First-principles data

At the rev-vdW-DF2 level, a two-dimensional (2D) nanosheet of InYSe3 (space group R3m) (1-layer-thick film) (remark: doubtful) shows an electron affinity of 4.7 eV. According to r2SCAN+SOC, a (110)-oriented cubic BiAuCa surface (thickness t = 9.7 Å) has an electron affinity of 3.4 eV. According to r²SCAN, ordered YAs0.25Sb0.75 (space group Cmmm) has a lattice constant a of 8.664 Å, a lattice constant b of 12.23 Å and a lattice constant c of 4.318 Å. At the GGA-PBEsol level, a Fe atom occupying a Mn lattice site (Fe_Mn) in MnCrVTi (space group P4mm) (1/8 substitution) shows a density of states within about 0.4 eV of the Fermi level of 1.052 states/eV per atom. According to HSE06, a (11-20)-oriented ordered MgS0.5Te0.5 surface (space group R3m) (thickness t = 6.4 Å) has an electron affinity of 2.9 eV. According to GFN1-xTB (tight binding), ordered Sn0.5Si0.25Ge0.25 (space group P63mc) has a shear modulus (Hill average) of 23.88 GPa, a Young's modulus (Hill average) of 64.21 GPa, a highest zone-centre vibration of the computed cell of 388.6 cm⁻¹, an energy of mixing from SnGe and SnSi in the P63/mmc structure of -66.78 meV/atom, a Poisson's ratio (Hill average) of 0.345 and a Vickers hardness (empirical estimate) of 3.605 GPa. Experiment gives undoped GeO2 (rutile, P42/mnm) a band gap of 4.68 eV (10 K, optical absorption). According to GLLB-SC, a Se atom occupying a Ge lattice site (Se_Ge) in tetragonal germanium dioxide (12.5% Se doping) has a calculated widest gap near the Fermi level of 2.732 eV and a calculated gap between filled and empty levels of 2.732 eV. At the GGA-PBEsol level, the neutral Zr vacancy (V_Zr) (11-fold site) in CoZr6Se2 (space group P31m) (pure-element reservoirs, 27-atom supercell) shows a defect formation energy of 1.9 eV. At the TASK level, a neutral As vacancy (site 1 of 2) in Ga6PAs5 (space group P31m) (36-atom cell) (remark: doubtful) shows a net spin moment of the cell of 0.250 μB and a largest spin moment on one atom of 0.054 μB. According to r²SCAN, a Mg atom occupying an In lattice site (Mg_In) (site 2 of 2) in In5Ti2 (space group P4/mbm) (1/20 substitution) has a lattice constant a of 10.04 Å, a lattice constant c of 2.984 Å, a mean distance from the doped site to its 10 nearest neighbours of 3.056 Å and a change in volume per atom of 0.059 %. At the PET-MAD-S 1.6 (machine-learned potential) level, an In atom occupying a Mg lattice site (In_Mg) in YLaMg4 (space group F-43m) (1/32 substitution) shows a substitution energy of -1.1 eV. At the r²SCAN level, Ru2BaO6 (space group P-31m) shows a volume of 15 Å³/atom. At the HSE06 level, Al4Ag (space group I4/m) shows a density of states within about 0.4 eV of the Fermi level of 0.308 states/eV per atom. At the GGA-PBEsol level, a Pt atom occupying an Au lattice site (Pt_Au) (site 2 of 2) in InAu4Ca5 (space group P4/mmm) (1/16 substitution) shows a substitution energy of -0.1 eV. According to PET-OMat-S (machine-learned potential), a neutral H interstitial defect (H_i) in PdTa5 (space group P4/mmm) (pure-element reservoirs, 24-atom supercell) has a defect formation energy of -0.2 eV. According to r²SCAN, a (101)-oriented Ir3VTi2 surface (space group P4/mmm) (thickness t = 11.0 Å) has a surface energy of 2.4 J/m2.